wurtzite ZnSe (P6_3mc), (10-10)-plane biaxial strain: -4.5% by WC → theoretical smallest direct gap 1.412 eV [measured: unstrained ZnSe (wurtzite, P63mc): band gap 2.8 eV (0 K, direct)]
SrPdO3 (P63mc) by r²SCAN+D3(BJ) → static dielectric constant 14.5
Ta4Cr3 (P6/mmm) by RPA@r²SCAN → formation energy -0.06 eV/atom
TlInPbBr2I2 (Cm) by LDA → electron effective mass 0.47 m_e
ScBiSe3 (P21/m) by PBEsol (remark: doubtful) → static dielectric constant 32.0
K2CaPbO4 (P2/m) by HISS+SOC → elastic Debye temperature 404.3 K
K2RbOBr (P4/mmm) by PBEsol (remark: without LO-TO splitting) → highest zone-center phonon 242 cm-1
cubic antiperovskite Mg3NSb by PBEsol on HSE06 bands with spin–orbit coupling → electron mobility at 300 K (mean over directions) 430.5 cm²/(V s), hole mobility at 300 K (mean over directions) 226.7 cm²/(V s)
PtPdGeSi (Pmn21), on the lattice of PtNiGeSi by vdW-DF-C09 → density of states within about 0.2 eV of the Fermi level 0.228 states/eV per atom
ZnLu2O4 (Fd-3m) by r2SCAN → theoretical band gap 2.84 eV
TaRuCu (I4mm) by PBEsol → elastic constant C13 167.4 GPa, elastic constant C33 381.5 GPa, elastic constant C44 92.96 GPa, Drude plasma energy (mean over directions) 2.574 eV, Drude plasma energy (in the basal plane) 2.541 eV, Drude plasma energy (along c) 2.639 eV
Be3MgSeTe3 (R3m), -2.4% uniaxial strain along [0001] by PET-OMat-S (machine-learned potential) → energy relative to the unstrained cell 4.831 meV/atom, uniaxial stress, positive in tension -2.648 GPa
ordered Ta0.5Nb1.5Se (P4mm) by TPSS (remark: doubtful: it includes the strain energy of another functional's geometry) → formation energy -0.54 eV/atom
CaPtSn (P4/nmm) by SevenNet-l3i5 (machine-learned potential) (remark: without LO-TO splitting) → highest zone-center phonon 169 cm-1
coesite (SiO2), (100)-plane biaxial strain: +2.4% by r2SCAN → volume 11.9 Å³/atom [measured: unstrained SiO2 (C2/c): volume 12.71 Å³/atom (diffraction)]
antiperovskite Y3AlC by AM05 (remark: doubtful: differences from other cells or methods may come from unequal k-meshes, smearings or other settings; without LO-TO splitting) → highest zone-center phonon 311 cm-1
ScBiAl2O6 (R3) by r2SCAN → volume 10.4 Å³/atom
CdZn2HgSeTe3 (Cm) by PET-OMAD-S (machine-learned potential) → shear modulus (Hill average) 17.21 GPa, Young's modulus (Hill average) 45.96 GPa, highest zone-centre vibration of the computed cell 187.1 cm⁻¹, energy of mixing from CdHg3SeTe3 and CdZn3SeTe3 in the R3m structure 3.631 meV/atom, Poisson's ratio (Hill average) 0.335, longitudinal speed of sound in a polycrystal 3.305 km/s
Ta2Li (P2_1/m), 20 GPa by r²SCAN+SOC → volume 14.8 Å³/atom
AlBP2 (R3m), 8 GPa by PBE0 → theoretical smallest direct gap 3.168 eV
ordered Mg0.4Cd0.6S (R3m), 0.5 GPa by PBEsol (remark: without LO-TO splitting) → highest zone-center phonon 387 cm-1
YAlIn2N4 (P-42m) by PBEsol → elastic Debye temperature 396.2 K
NaLiSc2Te4 (I-4), in the NaLiGa2Te4 lattice by M06-HF → theoretical smallest direct gap 7.740 eV
AgHgPO4 (Pc) by r2SCAN → electron effective mass 0.52 m_e